First-principles data

WFeP8 (space group P-31c, no. 163) by r²SCAN => partial DOS of W 5d states at E_F per eV and W atom 0.89, partial DOS of Fe 3d states at E_F per eV and Fe atom 0.22, partial DOS of P 3p states at E_F per eV and P atom 0.044
Rb5KI6 (space group C2/m, no. 12) by r2SCAN+rVV10 => conduction-band density-of-states effective mass 0.34 mₑ, effective density of states in the conduction band at room temperature 4.9e+18 per cm³, energy separation to the next conduction band 1.37 eV, hole effective mass 2.5 mₑ, hole DOS mass m_dh 4.4 mₑ, hole effective density of states (Nv) at room temperature 2.3e+20 per cm³
Fr2LiEuI6 (space group Fm-3m, no. 225) by HSE => calculated minimum direct band gap 0.46 eV
Li6MgH8 (space group Fm-3m, no. 225) by r²SCAN => volume per atom 9.0 Å3/atom
YMgAlSe4 (space group Imma, no. 74) by r2SCAN + SOC => valence-band spin splitting 0.00 meV, valence-band spin-splitting strength α_v 0.00 eV Å, conduction-electron spin splitting 0.00 meV, SOC-induced spin-splitting parameter α (conduction band) 0.00 eV Å
ZrCr2Al4 (space group I4/mmm) by r²SCAN => zz component of the Zr electric-field-gradient tensor in its principal axis system 1.71 ×10²¹ V/m², asymmetry parameter of the electric field gradient at Zr 0.00, magnitude of the Zr quadrupole coupling constant 7.29 MHz, highest Zr NQR frequency 2.19 MHz, zz component of the Cr electric-field-gradient tensor in its principal axis system -3.01 ×10²¹ V/m², asymmetry parameter of the electric field gradient at Cr 0.00
Ni5ZnAl2 (space group I4/mmm, no. 139) by r²SCAN => unscreened free-carrier plasma energy ħω_p 4.67 eV, lowest principal unscreened plasma frequency 3.38 eV, position of the lowest plasmon resonance 16.49 eV, plasmonic figure of merit −ε′/ε″ at 633 nm 0.31, solar-weighted absorptance of an optically thick sample 38 %, luminous transmittance of a 10 nm thick film 28 %
Cu2PuO6 (space group P-1, no. 2) by r2SCAN+U+rVV10 => E_above_hull 170 meV atom⁻¹, ρ_calc 7.35 g cm⁻³, formation energy with SOC -1.461 eV per atom
Zn8GaAl2 (space group C2/m, no. 12) by r²SCAN => ρλ along the worst axis 8.03 ×10⁻¹⁶ Ω m²
TlAsOF4 (space group P21/c, no. 14) by r²SCAN => zz component of the Tl electric-field-gradient tensor in its principal axis system -3.53 ×10²¹ V/m², asymmetry parameter of the electric field gradient at Tl 0.30, zz component of the As electric-field-gradient tensor in its principal axis system 6.22 ×10²¹ V/m², asymmetry parameter of the electric field gradient at As 0.41, magnitude of the As quadrupole coupling constant 46.8 MHz, highest As NQR frequency 24.0 MHz
MgAg2Zn10 (space group Fmmm, no. 69) by r²SCAN => ⟨V_Bader⟩(Mg) 7.6 Å³, ⟨V_Bader⟩(Ag) 18.9 Å³, ⟨V_Bader⟩(Zn) 16.0 Å³
GaPO4 (space group R-3) by r2SCAN shifted to the HSE06 gap => zero-frequency electronic refractive index 1.35, electronic contribution to the dielectric constant 1.83, real part of the complex refractive index at 589 nm 1.36, long-wavelength Δn 0.000, Δn(589 nm) 0.000, reciprocal dispersive power 71 [expt.: GaPO4 (P3121): electronic permittivity = 2.57 (optical); GaPO4 (cristobalite type): refractive index = 1.56 (at 589 nm)]
BaNd2ZnO5 (space group I4/mcm, no. 140) by r²SCAN => mean atoms-in-molecules (AIM) charge on Ba 1.55 e, mean atoms-in-molecules (AIM) charge on Nd 2.14 e, mean atoms-in-molecules (AIM) charge on Zn 1.20 e, mean atoms-in-molecules (AIM) charge on O -1.40 e
Be2SnGeP4 (space group I-4) by r²SCAN => energy offset between the first and second valence bands 0.00 eV
C8H10Br2Cl4N6O2Pd (space group P-1, no. 2) by r2SCAN+rVV10 => bulk/shear modulus ratio 2.37, P-wave velocity V_P 3.33 km/s, transverse sound velocity 1.73 km/s, Debye sound velocity v_D 1.94 km/s, Debye temp. 244 K, glass limit of κ_lat 0.68 W/m-K
ZrCu3Ga (space group P21/m, no. 11) by r²SCAN => ρλ along the worst axis 25.0 ×10⁻¹⁶ Ω m²
ScMgNi2 (space group Fm-3m) by r²SCAN => ΔE_f -0.30 eV per atom
ZrCoSn (space group P-62m, no. 189) by r²SCAN => ⟨V_Bader⟩(Zr) 14.8 Å³, ⟨V_Bader⟩(Co) 16.9 Å³, ⟨V_Bader⟩(Sn) 21.2 Å³
Cs3KSe2 (space group P-4m2, no. 115) by r2SCAN+rVV10 => closest Cs–Se contact distance 3.50 Å, closest K–Se contact distance 3.50 Å
LaAlO3 (space group P21/c) by r²SCAN => ΔE_f -3.52 eV per atom [expt.: La2Al2O6 (R-3c): formation enthalpy = -3588 kJ/mol, or -3.7185 eV/atom (298 K)]
rock-salt HfC (space group Fm-3m, no. 225) by HSE => calculated E_g 0.00 eV
C10H15Cl2N3Zn (space group P-1, no. 2) by r2SCAN+rVV10 => ΔE_f -0.23 eV per atom
LuIrH3 (space group Cmcm) by r²SCAN => 450 nm reflectance 35 %, 550 nm reflectance 47 %, 633 nm reflectance 50 %, 650 nm reflectance 50 %
K3AgNp2S6 (space group C2/m) by r2SCAN+rVV10 => conduction-band density-of-states effective mass 12 mₑ, effective density of states in the conduction band at room temperature 1.1e+21 per cm³, separation between the lowest conduction band and the next one of the same spin 0.01 eV, hole effective mass 7.6 mₑ, hole DOS mass m_dh 9.1 mₑ, hole effective density of states (Nv) at room temperature 6.9e+20 per cm³